GaSb; SevenNet-l3i5 (machine-learned potential); VRH shear modulus G: 16.98 GPa; Young's modulus (Voigt–Reuss–Hill average): 41.39 GPa; elastic constant C11: 41.30 GPa; elastic constant C12: 16.15 GPa; elastic constant C44: 20.76 GPa; VRH Poisson's ratio: 0.219 [observed: shear modulus 34.2 GPa (isotropic average of measured elastic constants), Young's modulus 76 GPa (sphalerite), C11 89.7 GPa (single crystal, 298 K, adiabatic), C12 40.4 GPa (ZnS type, single crystal, adiabatic), C44 43.22 GPa (zinc blende, single crystal, 296 K, ultrasound), Poisson's ratio 0.3 (sphalerite)]
Ba-I; PET-OMAD-S (machine-learned potential); VRH shear modulus G: 5.35 GPa; Young's modulus (Voigt–Reuss–Hill average): 12.84 GPa; elastic constant C11: 13.37 GPa; elastic constant C12: 3.99 GPa; elastic constant C44: 5.85 GPa; VRH Poisson's ratio: 0.199 [observed: shear modulus 4.8 GPa (bcc (A2), 298 K), Young's modulus 13 GPa (bcc), C11 12.6 GPa (single crystal), C12 8 GPa (single crystal), C44 9.5 GPa (single crystal), Poisson's ratio 0.28 (A2, 298 K)]
Sc3AlN4 (Pm-3m); LDA; VRH shear modulus G: 177.1 GPa; Young's modulus (Voigt–Reuss–Hill average): 422.4 GPa; excess enthalpy over a mechanical mixture of Fm-3m ScN and Fm-3m AlN: 123.5 meV/atom; VRH Poisson's ratio: 0.192; longitudinal sound velocity vl (polycrystalline): 10.30 km s⁻¹; aggregate shear-wave velocity VS: 6.356 km s⁻¹
Hf3ZrSi4Se4 (I4mm); PET-OMAD-S+D3(BJ) (machine-learned potential); VRH shear modulus G: 85.65 GPa; Young's modulus (Voigt–Reuss–Hill average): 210.2 GPa; frequency of the highest optical mode at Γ in the computed cell: 385.8 1/cm; excess enthalpy over a mechanical mixture of P4/nmm ZrSiSe and P4/nmm HfSiSe: 0.170 meV/atom; VRH Poisson's ratio: 0.227; longitudinal sound velocity vl (polycrystalline): 5.323 km s⁻¹
SmScCo4 (F-43m, no. 216); MACE-MPA-0 (machine-learned potential); VRH shear modulus G: 25.52 GPa; Young's modulus (Voigt–Reuss–Hill average): 71.43 GPa; elastic constant C11: 140.6 GPa; elastic constant C12: 107.1 GPa; elastic constant C44: 33.87 GPa; frequency of the highest optical mode at Γ in the computed cell: 240.5 1/cm
MnFeCo2P2 (Pmn2_1, no. 31); SevenNet-l3i5 (machine-learned potential); VRH shear modulus G: 59.68 GPa; Young's modulus (Voigt–Reuss–Hill average): 155.7 GPa; frequency of the highest optical mode at Γ in the computed cell: 422.9 1/cm; excess enthalpy over a mechanical mixture of Pnma MnCoP and Pnma FeCoP: 16.90 meV/atom; VRH Poisson's ratio: 0.304; longitudinal sound velocity vl (polycrystalline): 5.399 km s⁻¹
RbTi2CP (P4mm, no. 99); PET-OMat-S (machine-learned potential); VRH shear modulus G: 16.45 GPa; Young's modulus (Voigt–Reuss–Hill average): 44.32 GPa; elastic constant C11: 108.8 GPa; elastic constant C12: 71.13 GPa; elastic constant C13: 13.38 GPa; elastic constant C33: 63.99 GPa
TiNbInC (P-6m2, no. 187); PET-OMat-S (machine-learned potential); VRH shear modulus G: 89.33 GPa; Young's modulus (Voigt–Reuss–Hill average): 218.1 GPa; elastic constant C11: 247.7 GPa; elastic constant C12: 64.31 GPa; elastic constant C13: 75.20 GPa; elastic constant C33: 247.1 GPa